PET-OMat-S (machine-learned potential) gives Ti3Ni4 [I4/mmm] a cell volume per atom of 13.1 Å³ per atom. As measured, Ti3Ni4 (R-3) has a volume of 13.23 Å³/atom (diffraction).
AM05 gives TiFe3Al2 [P4/mmm] (remark: doubtful: it includes the strain energy of another functional's geometry) a ΔHf of -0.40 eV per atom.